Calculated properties

crystal & symmetry & system & theory & remark & result & expt. \\
\hline
orthorhombic Hf₂N(010) surface & Pnnm & 8.2 Å film & PET-OMat-S (machine-learned potential) & - & surface formation energy 2.09 J/m^2 & - \\
cubic CaF₂(311) surface & - & 11.5 Å film & r2SCAN+rVV10 & - & surface formation energy 1.26 J/m^2 & CaF2 (Fm-3m): surface energy 0.45 J/m² (298 K) \\
Sc4RuPd3 & P4/mmm & Fe substituting for Ru, 1 in 4 & DFT-r2SCAN & - & substitutional energy 1.75 eV & - \\
chalcopyrite CuAlSe₂ & - & substitutional scandium on the copper site, 1 in 8 & MACE-MPA-0 (machine-learned potential) & - & substitutional energy -0.69 eV & - \\
VPtSe₄ & - & nanosheet & DFT-HSE06 & doubtful & IP 5.62 eV & - \\
trigonal TaSn₂ & P3₁12 & neutral tin vacancy defect, 27-atom cell & DFT-HSE06 & - & mean density of states in a window of roughly ±0.4 eV centred on EF 0.328 states/eV per atom & - \\
tetragonal HoRu₂Si₂ & I4/mmm & - & PBEsol+DMFT & - & largest long-lived d-shell local moment in the paramagnetic state 0.053 Bohr magnetons; max. instantaneous d moment 1.420 Bohr magnetons; mass enhancement m*/m 1.074 & - \\
tetragonal AgGaTe₂ & I4̄2d & substitutional zirconium on the silver site, 1 in 8 & HSE12s & doubtful: the moment doesn't fit the electron count, so bands are partly filled on this k-mesh & calculated largest eigenvalue gap in the neighborhood of the Fermi level 0.398 eV; calculated HOMO-LUMO gap 0.000 eV; total magnetization of the cell 2.499 Bohr magnetons; highest spin moment of any atom 1.138 Bohr magnetons & undoped AgGaTe2 (chalcopyrite, I-42d): band gap 1.31 eV (300 K, direct) \\
cubic HfRu₃C & Pm3̄m & substitutional phosphorus on the carbon site, 1 in 8 & rMS-RPBEl & - & mean density of states in a window of roughly ±0.4 eV centred on EF 0.325 states/eV per atom & - \\
rhombohedral Ta₂Nb₂V₃C₇ & R3̄m & substitutional silicon on the carbon site (next to 6 V), 14.3% Si & DFT-r2SCAN & - & mean density of states in a window of roughly ±0.4 eV centred on EF 0.551 states/eV per atom & - \\
orthorhombic WMoGe₄(010) surface & Cmmm & 16.4 Å film & DFT-PBEsol & - & workfunction 4.46 eV & - \\
FeB-type HfSi(001) surface & - & 10.4 Å film & DFT-r2SCAN & - & avg. NN distance rNN 2.548 Å; slab thickness d between the centres of the outermost atoms 9.451 Å; minimum interatomic distance 2.403 Å & - \\
monoclinic Ni₃Cu(010) surface & C2/m & 6.2 Å film & DFT-r2SCAN & - & surface formation energy 2.36 J/m^2 & - \\
V4MoAl & P4/mmm & neutral V-on-Al antisite, 24-atom cell & r2SCAN-L & - & mean density of states in a window of roughly ±0.4 eV centred on EF 1.088 states/eV per atom & - \\
cubic CeHg & Pm3̄m & - & SOGGA & - & average volume per atom 25.8 Å³/atom & volume 27.61 Å³/atom (diffraction) \\
Cr3Mn4 & I4/mmm & (001) surface, 9.7 Å film & r2SCAN+rVV10 & - & workfunction 4.27 eV & - \\